{"formula": "orthorhombic SnS2 (tin disulfide)", "sg": "Pnnm", "xc": "LDA", "volume per atom [A^3/atom]": 23.2}
{"formula": "scheelite-type HfSiO4", "sg": "I41/a", "xc": "PET-MAD-S 1.6 (machine-learned potential)", "volume per atom [A^3/atom]": 9.7, "expt.": "HfSiO4 (I41/amd): volume 10.73 Å³/atom (diffraction)"}
{"formula": "tetragonal Ga2Se2Te", "sg": "I41md", "case": "ε_[001] = +0.5%, uniaxial", "xc": "B3PW91", "volume per atom [A^3/atom]": 29.9, "expt.": "unstrained Ga2Se2Te (I41md): volume 28.26 Å³/atom (diffraction)"}
{"formula": "orthorhombic SrCaIr4Ge4", "sg": "Cmmm", "case": "(001) biaxial strain, ε = +0.5%", "xc": "PBEsol", "volume per atom [A^3/atom]": 18.2}
{"formula": "tetragonal TiCrN", "sg": "P4/nmm", "xc": "optB86b-vdW", "volume per atom [A^3/atom]": 10.3}
{"formula": "tetragonal Ti3Nb2Pd", "sg": "P4/mmm", "xc": "PET-MAD-S 1.6 (machine-learned potential)", "volume per atom [A^3/atom]": 16.8}
{"formula": "rhombohedral In3Al2AsSb4", "sg": "R3m", "case": "(0001) biaxial strain, ε = -1.5%", "xc": "SevenNet-l3i5 (machine-learned potential)", "volume per atom [A^3/atom]": 32.0}
{"formula": "trigonal RuPt", "sg": "P-3m1", "xc": "LDA", "volume per atom [A^3/atom]": 14.0}